DFT results

ordered LiTa0.5Nb0.5O3 [R3] by LDA (remark: doubtful: it includes the strain energy of another functional's geometry) -> formation energy from the elements -2.94 eV/atom
Ir4AlGa3 [Im-3m] by PET-OMAD-S (machine-learned potential) -> formation energy from the elements -0.53 eV/atom
Pb2Au2Cu2Zr3 [Amm2] by GGA-PBE (remark: doubtful: it includes the strain energy of another functional's geometry) -> formation energy from the elements -0.16 eV/atom
Ni6GeSi5 [Pm] by LDA (remark: doubtful: it includes the strain energy of another functional's geometry) -> formation energy from the elements -0.48 eV/atom
Fe3Rh3SiGe2 [P-6] by rev-vdW-DF2 (remark: doubtful: it includes the strain energy of another functional's geometry) -> formation energy from the elements -0.25 eV/atom
Y4O3S3 [Pm] by RPBE (remark: doubtful: it includes the strain energy of another functional's geometry) -> formation energy from the elements -2.75 eV/atom
M'-TaYO4 by SevenNet-0+D3(BJ) (machine-learned potential) -> formation energy from the elements -3.35 eV/atom [experimental value: formation enthalpy = -2067 kJ/mol (M' monoclinic, powder, 298 K, oxide melt solution calorimetry with literature oxide enthalpies)]
Al4RhCo [R-3m] by GGA-PBE -> formation energy from the elements -0.49 eV/atom
ordered In0.5Al0.5As0.5Sb0.5 [R3m] by GGA-PBEsol -> formation energy from the elements -0.13 eV/atom
MoTiN [I-4m2] by LDA (remark: doubtful: it includes the strain energy of another functional's geometry) -> formation energy from the elements -1.12 eV/atom
ordered NiPtGe0.5Si1.5 [Pm] by PET-OMat-S (machine-learned potential) -> formation energy from the elements -0.50 eV/atom
PdFeMnSi [F-43m] by r²SCAN (remark: doubtful: it includes the strain energy of another functional's geometry) -> formation energy from the elements -0.29 eV/atom
In3Al3As5P [Cm] by r2SCAN+D3(BJ) (remark: doubtful: it includes the strain energy of another functional's geometry) -> formation energy from the elements -0.48 eV/atom
beta-Li2SO4 [P2_1/c] by GGA-PBE -> formation energy from the elements -1.94 eV/atom [experimental value: formation enthalpy = -343.33 kcal/mol (β)]
ordered Mg0.5Zn0.5Sn0.75Ge0.25O3 [R3] by GGA-PBEsol (remark: doubtful: it includes the strain energy of another functional's geometry) -> formation energy from the elements -1.88 eV/atom
Ga5N2As3 [C2] by optB88-vdW (remark: doubtful: it includes the strain energy of another functional's geometry) -> formation energy from the elements -0.25 eV/atom